Computed values

Within DFT-PBEsol, ScGaAl2N4 (space group Pm) is found to have a cell volume per atom of 11.5 Å³ per atom.
Within HISS, fluorite-type CoSi₂ (remark: without LO-TO splitting) is found to have a maximum zone-center phonon frequency (no LO-TO splitting) of 363 cm⁻¹.
Within DFT (LDA), ThNBr (space group P4/nmm) (under biaxial strain of -1.5% in the (001) plane) (remark: doubtful: it relaxed to a cell whose proportions differ from the given one's by over 8%) is found to have a cell volume per atom of 19.9 Å³ per atom.
CdHgSTe (space group R3m) was studied in Stillinger-Weber (force field), where its arithmetic mean of the Voigt and Reuss shear moduli equals 20.51 GPa, its E_Hill equals 54.01 GPa, its C11 equals 75.02 GPa, its C12 equals 34.39 GPa, its C13 equals 34.07 GPa and its C33 equals 88.02 GPa.
In the lab, GeO2 (P42/mnm) shows a volume of 9.20 Å³/atom (diffraction). GeO2 (space group I4/m) was studied in DFT-HSE06, where its cell volume per atom equals 11.3 Å³ per atom.
Co₃Ag₂Cu₃ (space group P3m1) was studied in EAM (force field), where its arithmetic mean of the Voigt and Reuss shear moduli equals 36.74 GPa, its E_Hill equals 100.5 GPa, its C11 equals 177.4 GPa, its C12 equals 112.7 GPa, its C13 equals 85.80 GPa and its C33 equals 219.7 GPa.
GeTe3 (space group P4/mmm) was studied in DFT (LDA) (remark: doubtful), where its mean density of states in a window of roughly ±0.2 eV centred on EF equals 0.399 states/eV per atom and its average vF equals 10.85 10⁵ m/s.
RbKO (space group F-43m) was studied in HSE06+BSE, where its binding energy E_bind of the lowest momentum-direct exciton equals 0.696 eV, its photon energy of the first optically allowed exciton resonance equals 2.705 eV, its strong-absorption edge at α = 10 × 10⁴ cm⁻¹ equals 2.554 eV, its optical reflectance for 589 nm light equals 13.54 % and its real part of the complex refractive index at 589 nm equals 2.165.